DFT results

compound; symmetry; theory; remark; energy of formation [eV/atom]; observed
CsSCN; Pnma; RPBE; it relaxed far from the starting structure; -0.5; formation enthalpy -50 kcal/mol (298 K, thiocyanate)
SbSBr; Pnma; HSE06; -; -0.5; -
Re2C; P63/mmc; rev-vdW-DF2; -; -0.1; -
NaBa2Cu3S5; C2/m; vdW-DF2; -; -1.1; -
rock-salt LaSb; Fm-3m; revPBE+D3; -; -1.2; formation enthalpy -261.1 kJ/mol, or -1.353 eV/atom (300 K, direct-reaction isoperibol calorimetry)
HfPtSn; F-43m; vdW-DF-cx; -; -1.0; -
full-Heusler Ni2ZrSn; -; r2SCANh; -; -0.5; -
Y2Mo4O15; P21/c; vdW-DF3-opt2; -; -2.6; -